{"compound": "Ir₂In₂B", "space_group": "Immm, No. 71", "system": "at p = 4.5 GPa", "method": "r2SCAN", "remark": "without LO-TO splitting", "highest-frequency Γ mode without LO–TO splitting [cm⁻¹]": 634}
{"compound": "Ga₂TeS", "space_group": "P6₃mc, No. 186", "system": "(0001) in-plane biaxial strain of +2.4%, no out-of-plane cell relaxation", "method": "PBEsol+D3(BJ)", "theoretical VBM–CBM gap [eV]": 0.41}
{"compound": "CaCdZn₂Te₄", "space_group": "R3m, No. 160", "method": "r2SCAN+D3(BJ)-ATM", "lowest zone-center optical phonon frequency (negative if imaginary) [cm⁻¹]": 13.06, "⟨ε_∞⟩": 6.740, "zero-frequency electronic refractive index (directional average)": 2.596}
{"compound": "CdHg₃Tl₄Cl₄", "space_group": "I4̄2m, No. 121", "method": "r2SCAN", "mass per unit volume [g/cc]": 7.765, "mean distance to the closest neighbouring atom [Å]": 3.032, "unit-cell edge length a [Å]": 6.191, "c-axis lattice parameter [Å]": 18.68, "mean nearest-neighbour (NN) distance of mercury for a coordination number of 4 [Å]": 3.095, "mean nearest-neighbour (NN) distance of cadmium for a coordination number of 4 [Å]": 3.095}
{"compound": "nickel monoxide", "space_group": "R3̄m, No. 166", "system": "uniaxial strain ε = -2.25% along [112̄0]", "method": "DD-PBE0", "magnetic moment per atom [μB per atom]": 0.00}
{"compound": "SiSn", "space_group": "P63mc", "system": "-1.5% biaxial strain in the (0001) plane, other dimensions held", "method": "PBEsol", "remark": "without LO-TO splitting", "highest-frequency Γ mode without LO–TO splitting [cm⁻¹]": 357}
{"compound": "PbSnSe₂", "space_group": "Cm, No. 8", "method": "HSE06", "theoretical VBM–CBM gap [eV]": 0.69}
{"compound": "AlGa3P2Sb2", "space_group": "C2", "method": "LDA", "remark": "doubtful: it includes the strain energy of another functional's geometry", "enthalpy of mixing ΔH_mix from the I4̄2d end members Al₂PSb and Ga₂PSb [meV atom⁻¹]": 3.113}
{"compound": "molybdenum diboride", "space_group": "Pmmn, No. 59", "experiment": "MoB2 (R-3m): bulk modulus 299 GPa (powder, synchrotron XRD in a diamond anvil cell)", "method": "MACE-MPA-0 (machine-learned potential)", "bulk modulus B [GPa]": 268}
{"compound": "PbGeTe₄", "space_group": "I422, No. 97", "method": "AM05", "D(E) averaged from about 0.4 eV below to about 0.4 eV above E_F [states/eV per atom]": 0.269, "maximum phonon frequency at Γ (simulation cell) [cm⁻¹]": 155.1}
{"compound": "Ca2RhAgN", "space_group": "P4/mmm", "method": "LDA", "D(E) averaged from about 0.2 eV below to about 0.2 eV above E_F [states/eV per atom]": 0.403}
{"compound": "NbW2Ir3", "space_group": "P4/mmm", "method": "r2SCAN", "resistivity ρ at 300 K [μΩ cm]": 10.6}